Calculated properties

[r2SCAN+rVV10] La4ThBi5 (I4/m): volume per atom = 35.7 A^3/atom
[HSE] Ca2HgZnS4 (I-42m): volume per atom = 26.7 A^3/atom
[r²SCAN] LaGe (Pnma): volume per atom = 27.0 A^3/atom [measured: LaGe (Cmcm): volume 26.46 Å³/atom (diffraction)]
[r²SCAN] AlB2-type ZrB2 (P6/mmm): volume per atom = 10.3 A^3/atom [measured: volume 10.18 Å³/atom (diffraction)]
[r2SCAN+U] LaCu7O12 (Im-3): volume per atom = 9.7 A^3/atom
[r²SCAN] Ca3Ag4Al7 (C2/m): volume per atom = 20.0 A^3/atom
[r²SCAN] SrBi2O6 (P-31m): volume per atom = 16.1 A^3/atom [measured: volume 15.77 Å³/atom (diffraction)]
[r2SCAN+rVV10] 3R-MoTe2 (R3m): volume per atom = 25.8 A^3/atom [measured: MoTe2 (P63/mmc): volume 24.96 Å³/atom (diffraction)]
[r²SCAN] Fe3Ni (P63/mmc): volume per atom = 11.8 A^3/atom
[r²SCAN] La6Ge3N2 (I4/mmm): volume per atom = 27.3 A^3/atom
[r2SCAN+rVV10] ordered Mg0.75Zn0.25O (I4/mmm): volume per atom = 9.3 A^3/atom
[r²SCAN] MgZnTeS (P3m1): volume per atom = 25.8 A^3/atom
[r²SCAN] ErCu4Cd (F-43m): volume per atom = 15.0 A^3/atom [measured: volume 15.40 Å³/atom (diffraction)]
[r2SCAN+rVV10] Y5CuTe4 (I4/m): volume per atom = 28.0 A^3/atom
[r2SCANh] Ag2HgSiSe4 (I-42m): volume per atom = 25.8 A^3/atom
[r2SCAN+rVV10] Sr2Mn2Sb2O (P63/mmc): volume per atom = 24.7 A^3/atom
[r²SCAN] Ti2ZnIn (P4/mmm): volume per atom = 17.4 A^3/atom
[r²SCAN] Cu2ZnGeTeS3 (Cm): volume per atom = 20.5 A^3/atom
[HSE06+D3] Na2PdO2 (Cmc21): volume per atom = 12.2 A^3/atom
[r²SCAN] In2S3 (R-3c): volume per atom = 22.3 A^3/atom [measured: volume 21.83 Å³/atom (diffraction)]
[r²SCAN] Pd2As (Cmc21): volume per atom = 15.7 A^3/atom [measured: volume 14.98 Å³/atom (diffraction)]
[r²SCAN] SmTi4N6 (Cmcm): volume per atom = 10.7 A^3/atom
[GGA-PBEsol] Tm2CoIn8 (P4/mmm): volume per atom = 21.9 A^3/atom
[r²SCAN] Ta2NbC2 (C2/c): volume per atom = 13.0 A^3/atom